DFT results

When Ti2NiCN2 (space group P3m1) is calculated with PET-OMat-S (machine-learned potential), the mean atomic volume is 10.2 Å³ per atom.
When Al3Zn (space group Pm-3m) is calculated with PET-OMat-S (machine-learned potential), the mean atomic volume is 16.3 Å³ per atom.
We ran PBE on YCoP (space group P63/mmc) and found that its mean atomic volume is 16.9 Å³ per atom.
We ran SevenNet-l3i5 (machine-learned potential) on Sr2TaSnO6 (space group C2/m) and found that its mean atomic volume is 14.4 Å³ per atom.
When Cs2PbSnBr6 (space group I4/mmm) is calculated with SevenNet-l3i5 (machine-learned potential), the mean atomic volume is 42.2 Å³ per atom.
When LaScTe3 (space group P3m1) is calculated with MACE-MPA-0+D3(BJ) (machine-learned potential) (remark: doubtful: it relaxed to a cell whose proportions differ from the given one's by over 8%), the mean atomic volume is 37.3 Å³ per atom.
We ran PBEsol on fluorite-type Al2Cu and found that its mean atomic volume is 15.6 Å³ per atom. In experiments on Al2Cu (I4/mcm), the volume is 14.96 Å³/atom (diffraction).
We ran MACE-MPA-0+D3(BJ) (machine-learned potential) on InGa4P3As2 (space group R3m) (+1% isotropic strain within the (10-10) plane) and found that its mean atomic volume is 22.6 Å³ per atom.
When LiBiTi2O6 (space group P4/mmm) is calculated with PBE, the mean atomic volume is 11.7 Å³ per atom.
When Sc2Bi2Te3 (space group R-3m) is calculated with rev-vdW-DF2, the mean atomic volume is 31.9 Å³ per atom.
When AlFe3O6 (space group R3) is calculated with PET-OMat-S (machine-learned potential), the mean atomic volume is 10.1 Å³ per atom.
We ran PBE on Ta3Mn2FeC (space group Fd-3m) and found that its mean atomic volume is 13.3 Å³ per atom.
When InGaPAs (space group R3m) (+1.2% isotropic strain within the (0001) plane) is calculated with PET-MAD-S 1.6 (machine-learned potential), the mean atomic volume is 24.7 Å³ per atom.
When half-Heusler LiInGe is calculated with PBEsol, the mean atomic volume is 20.7 Å³ per atom.
We ran PET-OMAD-S (machine-learned potential) on La-123 (space group Pmmm) (+2% strain applied along the [001] axis) and found that its mean atomic volume is 13.7 Å³ per atom.
When NbTa (space group Pm-3m) is calculated with PBE, the mean atomic volume is 18.2 Å³ per atom.